DFT results

formula, symmetry, measured, theory, K_0 [GPa]
V2Ru3In, #123, -, r2SCAN meta-GGA, 210
MnAlB4, #191, -, r2SCAN meta-GGA, 183
Tl2SnSb2Se6, #162, -, DFT (PBEsol), 34
MgFe2O(PO4)2, #62, -, r²SCAN+U, 79
Ru, -, bulk modulus = 320 GPa, r2SCAN meta-GGA, 340
stillwellite-type BaBAsO5, -, -, r2SCAN meta-GGA, 84
P, C2/m, "P (black, Cmce): bulk modulus = 30.4 GPa (298 K, isothermal)", r²SCAN+D4, 8
K3YSb2O6, #164, -, r2SCAN meta-GGA, 45
MoZn6, Fm-3m, -, r2SCAN meta-GGA, 109
HfV2Ga4, #139, -, r2SCAN meta-GGA, 129
Mn5ZnGa4, #123, -, r2SCAN meta-GGA, 92
Ca4Ti4O11, #1, -, r2SCAN meta-GGA, 158
LaBi3S6, P21/m, -, r²SCAN+rVV10, 47
δ-TaN, Fm-3m, TaN (phase not stated): bulk modulus = 288 GPa, r2SCAN meta-GGA, 354
Sr6Y3Cu8FeO22, P2/m, -, r²SCAN+U, 141
Mg7Ga, P-6m2, -, r2SCAN meta-GGA, 43
TlO(OH), #31, -, r2SCAN meta-GGA, 104
SrBr2, #62, -, r2SCAN meta-GGA, 21
hexagonal Li2O2, #194, "bulk modulus = 94.77 GPa (powder, synchrotron XRD in a diamond anvil cell to 57 GPa)", r²SCAN+rVV10, 84
BaPd2Sn, #194, -, r²SCAN+rVV10, 62
BiSc2O2, #139, -, r2SCAN meta-GGA, 86
CoSi2, I4/mcm, "CoSi2 (Fm-3m): bulk modulus = 158 GPa (298 K, 660 A film on Si(100), from fitted C11 and C12, Brillouin scattering)", r2SCAN meta-GGA, 195
La2Ni4AlSi3, #115, -, r2SCAN meta-GGA, 125
cubic Li2S, -, bulk modulus = 41 GPa, r2SCAN meta-GGA, 42